Crystal  Symmetry  Case  Theory  Remark  Result  expt.
WSi2C3  -  (010) film, about 14 Å thick (on the ordered crystal's own axes)  optB86b-vdW  -  density of electronic states g(E) within roughly 0.2 eV on either side of the Fermi level 0.322 states/eV per atom  -
Pd3S2Sb2  I213, No. 199  neutral antimony-on-sulfur antisite defect, 28-atom simulation cell  r2SCAN  -  density of electronic states g(E) within roughly 0.4 eV on either side of the Fermi level 0.332 states/eV per atom  -
AgAl4IrSc2  Pm, No. 6  -  SevenNet-l3i5 (machine-learned potential)  -  V/N 17.7 A^3/atom  -
Ca2InLaS2Se2  P2/m, No. 10  -  MS1  -  mixing enthalpy with respect to P2/m Ca2LaInSe4 and P2/m Ca2LaInS4 7.200 meV per atom  -
Al4Cu2Ni3Pt  P3m1, No. 156  gallium dopant on an aluminum site (next to 3 Al, 2 Ni and 3 Pt), 1 out of 16  r2SCAN  -  density of electronic states g(E) within roughly 0.4 eV on either side of the Fermi level 0.468 states/eV per atom  -
KLiS (11-20)  P63/mmc, No. 194  4.2 Å thick film  LDA  doubtful: it includes the strain energy of another functional's geometry  surface energy 0.49 J m⁻²  -
GaGe2Pd8 (001)  Immm, No. 71  11.6 Å thick film  HSE06  -  density of electronic states g(E) within roughly 0.2 eV on either side of the Fermi level 0.303 states/eV per atom  -
Cu3S2Sc3Se4  Cm, No. 8  -  HSE06  -  V/N 20.3 A^3/atom  -
dilead trioxide  -  thin (001)-oriented layer, ~9 Å thick  PBEsol  -  electron affinity (EA) 4.38 eV  -
In4NiSr  Cmcm, No. 63  -  r²SCAN+rVV10  -  V/N 23.1 A^3/atom  -
CaCdCu4Si2Te8  Amm2, No. 38  -  PET-OMat-S (machine-learned potential)  -  K0 45 GPa  -
CaGa2Ni (001)  Cmcm, No. 63  10.3 Å thick film  PBEsol  -  work function Φ 4.14 eV  -
ordered Hf0.4Zr0.4Ti0.2N (110)  I4mm, No. 107  4.5 Å thick film  PBEsol  -  surface energy 1.64 J m⁻²  -
In2Te (010)  C2/m, No. 12  10.9 Å thick film  MACE-MPA-0 (machine-learned potential)  doubtful  surface energy 0.24 J m⁻²  -
Mo2RhTa3  P4/mmm, No. 123  -  LDA  -  density of electronic states g(E) within roughly 0.4 eV on either side of the Fermi level 0.655 states/eV per atom  -
B1 tantalum(IV) carbide  -  magnesium dopant on a tantalum site, 1 out of 16  PBEsol  doubtful  substitutional energy 1.98 eV  -
CuNi5 (11-20)  P-6m2, No. 187  3.7 Å thick film  PBEsol  -  density of electronic states g(E) within roughly 0.2 eV on either side of the Fermi level 1.491 states/eV per atom; spin polarization P close to the Fermi level -72.69 %; maximum local spin moment 0.819 Bohr magnetons  -
Ni3Pd  R-3m, No. 166  -  HSE06  -  magnetization M 0.67 Bohr magnetons per atom  Ni0.75Pd0.25 (alloy, Fm-3m): saturation moment per atom = 0.59 μB
Ag2AuPt (11-20)  P-6m2, No. 187  5.6 Å thick film  MS-PBEl  -  density of electronic states g(E) within roughly 0.2 eV on either side of the Fermi level 0.528 states/eV per atom  -
Sr7Pd2Ag2  Imm2  neutral Ag vacancy (8-fold site), 33-atom cell  r²SCAN+SOC  -  density of electronic states g(E) within roughly 0.4 eV on either side of the Fermi level 0.600 states/eV per atom  -
Al2Cu2Zn (100)  Pmmn, No. 59  8.1 Å thick film  HISS  -  calculated energy gap 0.00 eV  -
Li4O5Se  C2/c, No. 15  vanadium dopant on a selenium site, 1 out of 4  DD-RSH-CAM  doubtful  calculated largest energy gap near the Fermi level 4.540 eV  -
MnGaGe  I4/mmm  (001) surface, 5.7 Å film  r2SCAN  doubtful  work function Φ 4.87 eV  -
Cu2ZnSnSe4  I-42m  Sb substituting for Sn, 1 in 4  r2SCAN  -  substitutional energy 1.16 eV  -
As2BaCu6  P4/mmm, No. 123  germanium dopant on an arsenic site, 1 out of 8  vdW-DF2  -  density of electronic states g(E) within roughly 0.4 eV on either side of the Fermi level 0.300 states/eV per atom  -
FeNb2  I4/mmm, No. 139  neutral niobium vacancy defect, supercell size: 27 atoms, chemical potential limit: Nb-rich  MACE-MPA-0 (machine-learned potential)  -  formation energy 2.36 eV  -
F5Hg2Rb  Immm, No. 71  neutral rubidium vacancy defect, 32-atom cell, chemical potentials of the pure elements  BEEF-vdW  doubtful: it includes the strain energy of another functional's geometry  formation energy 5.82 eV  -
GaMgPd2Sr (100)  I-4m2, No. 119  8.4 Å thick film  PBEsol  -  calculated energy gap 0.00 eV  -
CdHg3Te4  R3m  (11-20) surface, 6.9 Å film  PBEsol  -  ionisation energy 4.96 eV  -
zincblende tin monocarbide  -  -  LAK  -  calculated energy gap 1.20 eV  -
GeTh2 (101)  I4/mcm, No. 140  6.9 Å thick film  HSE06  doubtful: it includes the strain energy of another functional's geometry  surface energy 1.40 J m⁻²  -
ordered Mg0.25Hg0.5Zn0.25Te (11-20)  R3m, No. 160  6.8 Å thick film  HLE16  -  ionisation energy 6.54 eV  -